With r2SCAN, we obtain for ThPt2Si2 in P4/nmm a vF (rms) of 6.19 10⁵ m/s and an intermediate-to-minimum plasma frequency ratio of 2.1.

Calculations on NaY(PO4)F in C2/m with HSE06 yield a calculated lowest direct bandgap of 7.59 eV.

With linear response in PBEsol, we obtain for ZrNb6 in I4/mmm an EPC constant λ of 1.72. Measurements on ZrNb6 (alloy, Im-3m) find an electron–phonon coupling constant of 0.92 (by McMillan's formula, McMillan formula from Tc and the Debye temperature).

With PBE0, we obtain for MgGa2N2 in R-3m a net magnetization of 0.00 μB per atom.

Calculations on CaCuI in P-3m1 with r2SCAN+rVV10 yield a net magnetization of 0.00 μB per atom.

Calculations on Ca2SBr2 in R-3m with r2SCAN+rVV10 yield a net magnetization of 0.00 μB per atom.

With r2SCAN+rVV10, we obtain for Na3SnSb2 in Cmmm a theoretical density of 4.73 g/cm^3, an energy above the lowest-energy combination of other phases of 76 meV per atom, a cohesive energy per atom of 2.43 eV per atom and a D(EF) of 0.31 per eV per atom.

Calculations on CsScCdPo3 in Cmcm with HSE06 yield a calculated lowest direct bandgap of 1.45 eV.

Calculations on alpha-Fe2O3 in R-3c with r2SCAN yield a theoretical density of 5.32 g/cm^3, an energy above the lowest-energy combination of other phases of -80 meV per atom and a cohesive energy per atom of 5.26 eV per atom. In experiments on Fe2O3 (R-3c), the density is 5.12 g/cm³ (hematite) and the cohesive energy is 4.9479 eV per atom (hexagonal, 0 K).

With PBEsol, harmonic, we obtain for CsHoZnTe3 in Cmcm a PBEsol ⟨F⟩ of Cs of 22 N/m.

With HSE06, we obtain for KH2ClF6 in C2/m a high-frequency dielectric constant of 1.77, a lowest zone-center optical phonon frequency of -34 cm⁻¹ and a highest zone-centre phonon wavenumber with the longitudinal-optical (LO) correction of 3676 cm⁻¹.

Calculations on Na3AsS3 in P213 with r2SCAN yield a net magnetization of 0.00 μB per atom.

With HSE06+D3, we obtain for CsLuMgS3 in Cmcm a calculated band gap Eg of 3.87 eV.

Calculations on YAlGe in Cmcm with r2SCAN yield a theoretical density of 5.15 g/cm^3, an energy above the lowest-energy combination of other phases of -28 meV per atom, a cohesive energy per atom of 4.59 eV per atom and a D(EF) of 0.26 per eV per atom.

Calculations on CuInP2Se6 in R3 with HSE06+D3 yield a calculated band gap Eg of 1.96 eV.

Calculations on BaSe2 in C2/c with r2SCAN+rVV10 yield an E_f of -1.63 eV per atom.

With r2SCAN, we obtain for CaPb2Br6 in Immm an E_f of -1.43 eV per atom.

With r2SCAN, we obtain for CeSbN in P4/nmm an energy above the lowest-energy combination of other phases of -15 meV per atom and a D(EF) of 0.27 per eV per atom.

Calculations on KAs4O6Cl in P6/mmm with HSE06 yield a calculated band gap Eg of 4.64 eV.

Calculations on BaTiWO6 in P312 with HSE06 yield an E_f of -2.83 eV per atom.

With PBEsol, we obtain for CuAl2Se3I in Cm a mean atomic volume of 24.7 Å3/atom.

With r2SCAN, we obtain for RbLiHfTe3 in P2_1/m a high-frequency dielectric constant of 6.87, a min. optical phonon freq. of 33 cm⁻¹, a highest zone-centre phonon wavenumber with the longitudinal-optical (LO) correction of 361 cm⁻¹, a refractive index for light polarised along the slowest principal axis of 3.01 and a largest principal Born effective charge of Hf of 7.51 e.

Calculations on Rb3Ga4AsBr12 in I23 with r2SCAN+rVV10 yield a mean atomic volume of 32.0 Å3/atom.

With r2SCAN+rVV10, we obtain for RbMgPSe4 in I222 a theoretical density of 3.51 g/cm^3, an energy above the lowest-energy combination of other phases of 43 meV per atom and a cohesive energy per atom of 3.30 eV per atom.